KTlCrO3 [Cmcm] by PBE+U -> largest single-site spin moment (m_max) 2.040 μ_B
La2BiFeO6 [R-3] by DFT-LDA -> largest single-site spin moment (m_max) 4.036 μ_B
MnWSb2 [P-3m1], at 4.5 GPa by GGA-PBE -> largest single-site spin moment (m_max) 2.807 μ_B
MnSe [R3̄m, No. 166], at 2 gigapascals by BLYP -> largest single-site spin moment (m_max) 4.128 μ_B
FePb₂TaO₆ [Fm3̄m, No. 225] by DFT-LDA -> largest single-site spin moment (m_max) 3.920 μ_B; vs measured: FePb2TaO6 (alloy, R3m): ordered moment 3.08 μB (for Fe, 10 K, neutron powder diffraction)
Fe2SSe [P21/m], -3% uniaxial strain along [100] by GGA-PBEsol -> largest single-site spin moment (m_max) 2.584 μ_B
Rb₂V₅O₁₃ [I4mm, No. 107] by r²SCAN -> largest single-site spin moment (m_max) 0.870 μ_B
SrCuVF6 [P-31c] by PBE+U -> largest single-site spin moment (m_max) 1.990 μ_B
HCrO2 [Pm], -1.2% uniaxial strain along [001] by GGA-PBEsol -> largest single-site spin moment (m_max) 2.702 μ_B, E(ε) − E(0) 0.692 meV per atom, uniaxial stress (tension positive) -2.046 GPa
SrFe9Ge4 [I4/mcm] by GGA-PBE -> largest single-site spin moment (m_max) 2.150 μ_B
corundum V2O3 [R-3c], +1.2% uniaxial strain along [0001] by r2SCAN+rVV10 -> largest single-site spin moment (m_max) 0.994 μ_B; vs measured: unstrained V2O3 (R-3c): ordered moment 1.2 μB (for V)
MnTiO₃ [R3c, No. 161], at 4 gigapascals by PBE+U -> largest single-site spin moment (m_max) 4.073 μ_B; vs measured: MnTiO3 (R3c) at ambient pressure: ordered moment 3.9 μB (for Mn, 2 K, neutron diffraction)
NiO [R-3m] by GGA-PBE -> largest single-site spin moment (m_max) 1.369 μ_B; vs measured: ordered moment 2 μB (rhombohedral, for Ni, neutron diffraction)
V₂WTiO₈ [Pm, No. 6] by HSE -> largest single-site spin moment (m_max) 1.693 μ_B
FeNiSi₄ [P4/mmm, No. 123] by GGA-PBE -> largest single-site spin moment (m_max) 0.000 μ_B
Ca₅Mn₄O₁₂ [P6̄2m, No. 189] by r²SCAN -> largest single-site spin moment (m_max) 4.420 μ_B
cubic perovskite KMnF3 [Pm-3m] by PBEsol0 (remark: not the ground state) -> largest single-site spin moment (m_max) 4.651 μ_B; vs measured: ordered moment 5 μB (perovskite, for Mn)
Sr₅Fe₂V₃O₁₄ [P3̄m1, No. 164] by PBE+U -> largest single-site spin moment (m_max) 3.720 μ_B
Zr2V3N5 [R-3m], -0.75% uniaxial strain along [0001] by GGA-PBE (remark: doubtful) -> largest single-site spin moment (m_max) 0.306 μ_B
Pt2Ni5 [R-3m], spins alternating (11-20) planes by GGA-PBEsol -> largest single-site spin moment (m_max) 0.005 μ_B, E − E(FM start) 52.33 meV per Ni atom
Ni₄Co₄CN [P4/mmm, No. 123] by HSE -> largest single-site spin moment (m_max) 2.160 μ_B
goethite (HFeO₂) [Pnma, No. 62], (010)-plane biaxial strain: +3%, cell clamped out of plane by WC -> largest single-site spin moment (m_max) 3.654 μ_B; vs measured: unstrained HFeO2 (Pnma): ordered moment 3.8 μB (powder, for Fe, quoted from Bocquet and Kennedy)
CaLaV₂O₆ [P2₁, No. 4] by PBE+U -> largest single-site spin moment (m_max) 1.620 μ_B
Na₂SnV₃O₈ [Cc, No. 9] by PBE+U -> largest single-site spin moment (m_max) 1.890 μ_B
Rb2NiSi2O6 [C2221] by r²SCAN -> largest single-site spin moment (m_max) 1.660 μ_B
ordered Mg₀.₅Cd₀.₅CuO₂ [Pm, No. 6], Pm chemical order, 62% hetero-pairs by r²SCAN -> largest single-site spin moment (m_max) 0.676 μ_B
Ba₂FeNbO₆ [P4/mmm, No. 123] by HSE (remark: not the ground state) -> largest single-site spin moment (m_max) 4.231 μ_B
LiCuMn₂O₄ [P1̄, No. 2], (001) in-plane biaxial strain of -2.4% by GGA-PBE -> largest single-site spin moment (m_max) 3.630 μ_B, E(ε) − E(0) 9.333 meV per atom, mean biaxial stress (tension positive) -5.028 GPa
Eu₃Ga₂P₄ [C2/c, No. 15] by PBE+U -> largest single-site spin moment (m_max) 6.730 μ_B; vs measured: ordered moment 6.6 μB (single crystal, for Eu, saturation magnetization below 15 K)
ordered Na₀.₅Li₀.₅MnSe₂ [Pm, No. 6] by HSE -> largest single-site spin moment (m_max) 4.359 μ_B
Ce₂Zn₁₇ [R3̄m, No. 166] by GGA-PBEsol -> largest single-site spin moment (m_max) 0.644 μ_B
VCl₂ [C2/m, No. 12] by HSE -> largest single-site spin moment (m_max) 2.620 μ_B